DFT results

* Pd4HfSi (space group #59): MACE-MPA-0 (machine-learned potential) V/N 16 Å³/atom
* MgZn3O4 (space group #156), -2% biaxial strain in the (0001) plane: PET-OMat-S+D3(BJ) (machine-learned potential) V/N 12 Å³/atom
* HfTi3Si2Ge2 (space group #6), +2% uniaxial strain along [100]: PW91 V/N 16 Å³/atom
* Sc4GeO8 (space group C2/m): GGA-PBE V/N 12 Å³/atom
* In5Sb4Bi (space group #44): PET-OMat-S (machine-learned potential) V/N 37 Å³/atom
* GeSi9 (space group #44): GGA-PBEsol V/N 20 Å³/atom
* SrSnN2 (space group #129): MACE-MPA-0 (machine-learned potential) V/N 17 Å³/atom
* TiAg (space group #129): LDA V/N 16 Å³/atom; vs measured: TiAg (P4/mmm): volume = 17.17 Å³/atom (diffraction)
* Pb2SnTiS6 (space group #38), at 2 GPa: PET-MAD-S 1.6 (machine-learned potential) V/N 24 Å³/atom
* BaSnS2 (space group #14): MACE-MPA-0 (machine-learned potential) V/N 31 Å³/atom; vs measured: volume = 28.57 Å³/atom (diffraction)
* Tb2MnS4 (space group #36): GGA-PBE V/N 22 Å³/atom
* NiCl2 (space group #225), at 3 GPa: rev-vdW-DF2 V/N 18 Å³/atom; vs measured: NiCl2 (R-3m) at ambient pressure: volume = 20.31 Å³/atom (diffraction)